DFT results

Q: What does isotropic Eliashberg theory in r²SCAN give for Nb6C5H [C2/m]?
A: The r2SCAN superconducting transition temperature from isotropic Eliashberg theory is 10.4 K.

Task: estimate the isotropic Eliashberg theory in r²SCAN result for the Mo-Re-Tc compound Mo3Re2Tc3 [R32].
Answer: r2SCAN superconducting transition temperature from isotropic Eliashberg theory 14.5 K

Q: What does isotropic Eliashberg theory in r²SCAN give for the Y-Pa-Rh compound Y2PaRh2 [C2/c]?
A: The r2SCAN superconducting transition temperature from isotropic Eliashberg theory is 3.4 K.

Q: What does isotropic Eliashberg theory in r²SCAN give for the La-Pt compound La3Pt4 [R-3]?
A: The r2SCAN superconducting transition temperature from isotropic Eliashberg theory is 0.4 K.
In the lab, it shows a superconducting temperature of 0.51 K (at the onset of shielding, by AC susceptibility, on a polycrystal).

Task: estimate the isotropic Eliashberg theory in r²SCAN result for Zr2H3Se [P-3m1].
Answer: r2SCAN superconducting transition temperature from isotropic Eliashberg theory 0.0 K

Q: What does isotropic Eliashberg theory in r²SCAN give for magnesium titanium boride (MgTiB4) [P6/mmm]?
A: The r2SCAN superconducting transition temperature from isotropic Eliashberg theory is 0.3 K.

Task: estimate the isotropic Eliashberg theory in r²SCAN result for titanium niobium tungsten carbide (Ti3NbW2C6) [C2/m].
Answer: r2SCAN superconducting transition temperature from isotropic Eliashberg theory 11.6 K

Task: estimate the isotropic Eliashberg theory in r²SCAN result for TiAl3-type TaPt3.
Answer: r2SCAN superconducting transition temperature from isotropic Eliashberg theory 0.0 K